[PET-OMat-S (machine-learned potential)] ordered In₀.₆Al₀.₄As (space group R3m): average volume per atom = 27.1 Å³/atom
[DFT (PBEsol)] KNaLi₂Be₄P₄ (space group C2/m): ΔE_f = -0.49 eV atom⁻¹
[PET-OMat-S (machine-learned potential)] Sc2Ru2Al (space group Immm), -0.8% biaxial strain in the (001) plane: lowest zone-centre optic mode frequency (negative when imaginary) = 120.3 1/cm
[QSGW] AlAsO₄ (space group F-43m): theoretical electronic band gap = 9.56 eV
[DFT (PBEsol)] SrMgS₂O₈ (space group R-3), biaxial ε_∥ = +3%, (0001) plane: lowest zone-centre optic mode frequency (negative when imaginary) = 70.16 1/cm
[DFT (PBEsol)] Mg2Hg2ZnSe5 (space group R3m) (remark: without LO-TO splitting): highest optical phonon frequency at Γ = 305 1/cm
[PET-MAD-S 1.6 (machine-learned potential)] Ca2Au2AsBi (space group P3m1): K_0 = 51 GPa
[r2SCAN+SOC] Pt₂Cd (space group P-3m1): density of states within about 0.2 eV of the Fermi energy = 0.510 states/eV per atom, average Fermi velocity = 5.795 10⁵ m/s
[DFT-LDA] AlGa₂P₂Sb (space group Cm), +2% (100) biaxial strain, out-of-plane dimension fixed: energy relative to the unstrained structure = 9.956 meV atom⁻¹, direction-averaged in-plane stress σ_ip (positive for tension) = 3.422 GPa
[r2SCAN meta-GGA] AgAl₃P₂Se₂ (space group P-4m2): lowest zone-centre optic mode frequency (negative when imaginary) = 38.69 1/cm
[N12] Ta₃VC₂ (space group Pm): density of states within about 0.2 eV of the Fermi energy = 0.336 states/eV per atom
[GAM] La2Zn2AsSbO2 (space group P4mm), +2.4% biaxial strain in the (001) plane: average volume per atom = 22.1 Å³/atom
[r2SCAN meta-GGA] zinc-blende AlAs (space group F-43m), -2% biaxial strain in the (111) plane (remark: without LO-TO splitting): highest optical phonon frequency at Γ = 372 1/cm [measured: unstrained AlAs (zinc blende, F-43m): highest zone-centre phonon = 363 cm⁻¹ (Raman)]
[HSE06 hybrid DFT] CaAl₂Se₄ (space group Cccm): ΔE_f = -1.37 eV atom⁻¹
[HSE06 hybrid DFT] PbZrO3 (space group R-3c), on the lattice of BaZrO3 (remark: doubtful: two programs disagree under PBEsol): theoretical E_g (direct) = 3.776 eV
[HSE06 hybrid DFT] VPd₂Au (space group P4/mmm), uniaxial [100] strain of +0.75% (remark: without LO-TO splitting): highest optical phonon frequency at Γ = 263 1/cm
[r2SCAN meta-GGA] ordered Sc₀.₅In₀.₅N (space group I4₁/amd): lattice parameter a = 4.604 angstrom, cell length c = 9.136 angstrom, theoretical density = 6.440 g cm⁻³, mean nearest-neighbour distance = 2.249 angstrom, shortest center-to-vertex distance in the Sc coordination polyhedron = 2.231 angstrom, first-shell Sc bond distance (max.) = 2.303 angstrom
[r2SCAN meta-GGA] NaLiTeO₄ (space group I-4) (remark: without LO-TO splitting): highest optical phonon frequency at Γ = 796 1/cm
[r2SCAN meta-GGA] Sc₂AlF₉ (space group P-3m1), biaxial ε_∥ = -2.4%, (0001) plane: ε(0) = 6.4
[PET-MAD-S 1.6 (machine-learned potential)] MgCd₅S₄Te₂ (space group P1) (remark: without LO-TO splitting): highest optical phonon frequency at Γ = 333 1/cm
[DFT (PBEsol)] Cd3ZnSe3Te (space group Cm), at 3 GPa: lowest zone-centre optic mode frequency (negative when imaginary) = 19.62 1/cm
[DFT (PBEsol)] Ir₄PdAuZn₆ (space group I4/mmm): theoretical electronic band gap = 0.00 eV
[GFN1-xTB (tight binding)] In3Al2P3As2 (space group R3m), at 3 GPa: average volume per atom = 23.5 Å³/atom
[DFT (PBEsol)] ZrCoAs (space group F-43m), +2.4% (001) biaxial strain, out-of-plane dimension fixed (remark: without LO-TO splitting): highest optical phonon frequency at Γ = 242 1/cm